Calculated properties

DFT-r2SCAN gives hexagonal NiScSi in P6̄2m a K0 of 141 GPa. DFT-PBE predicts that Cr4CN3 in P-6m2 has a K0 of 356 GPa. DFT-r2SCAN predicts that cubic In₂La₆ON in Fm3̄m has a K0 of 70 GPa. r2SCAN+rVV10 predicts that tetragonal NpTe₂ in P4/nmm has a K0 of 59 GPa. DFT-PBE predicts that tetragonal Ta₂EuO₆ in P4/mmm has a K0 of 200 GPa. DFT-r2SCAN gives cubic AlY₃ in Pm3̄m a K0 of 49 GPa. DFT-r2SCAN predicts that cubic CdSc₃N in Pm3̄m has a K0 of 111 GPa. DFT-r2SCAN gives cubic barium metastannate in Pm3̄m a K0 of 159 GPa. In the lab, BaSnO3 (Pm-3m) shows a bulk modulus of 145.8 GPa (polycrystal, 95% dense, ultrasonic pulse-echo). DFT-PBE gives orthorhombic Al₃Pt₅ in Cmmm a K0 of 203 GPa. r2SCAN+rVV10 gives tetragonal Bi₃O₄Br in P4/mmm a K0 of 74 GPa. r2SCAN+rVV10 gives AuScF8 in C2/m a K0 of 20 GPa. DFT-PBE gives cubic Co₇Hf₄Ge₆ in Im3̄m a K0 of 175 GPa. DFT-r2SCAN predicts that trigonal MoW₄Ta₄ in P3̄m1 has a K0 of 261 GPa. DFT-r2SCAN gives cubic TlSc₃ in Pm3̄m a K0 of 66 GPa. DFT-r2SCAN predicts that hexagonal ZrNi₂Sb in P6₃/mmc has a K0 of 159 GPa. DFT-r2SCAN gives hexagonal Cd₃Sc in P6₃/mmc a K0 of 70 GPa. DFT-r2SCAN gives hexagonal Ga₂NiHf₆ in P6̄2m a K0 of 129 GPa. DFT-PBE predicts that cubic PbBa₂GeO₆ in Fm3̄m (without spin polarization) has a K0 of 114 GPa. r2SCAN+U gives MgNiTi2O6 in R3 a K0 of 190 GPa. DFT-r2SCAN predicts that BaPdH3 in Pm-3m has a K0 of 77 GPa. r2SCAN+rVV10 predicts that chalcopyrite cadmium silicon diarsenide has a K0 of 71 GPa. r2SCAN+rVV10 gives orthorhombic Teflon (CF₂) in Pnma a K0 of 30 GPa. DFT-r2SCAN predicts that Cs2V2O5 in C2/m has a K0 of 53 GPa. DFT-r2SCAN gives cubic thallium hexachlorostannate (Tl₂SnCl₆) in Fm3̄m a K0 of 18 GPa. DFT-PBE predicts that β-molybdenum monoboride in Cmcm has a K0 of 309 GPa. Experimentally, MoB (I41/amd) has a bulk modulus of 311 GPa (powder, angle-dispersive X-ray diffraction in a diamond anvil cell). DFT-r2SCAN gives cubic CuNi₄Hf in F4̄3m a K0 of 202 GPa. r2SCAN+rVV10 predicts that monoclinic Dy₃Si₂O₆Cl₅ in C2/m has a K0 of 62 GPa. DFT-r2SCAN gives cubic Ru₃NbB in Pm3̄m a K0 of 284 GPa.